cubic SrVO3 (Pm-3m, no. 221) by r²SCAN -> shear modulus G 114 GPa, Young's modulus 288 GPa; vs observed: shear modulus = 90 GPa, Young's modulus = 224 GPa
Ti6AuIn (Pm-3) by r²SCAN -> shear modulus G 72 GPa, Young's modulus 181 GPa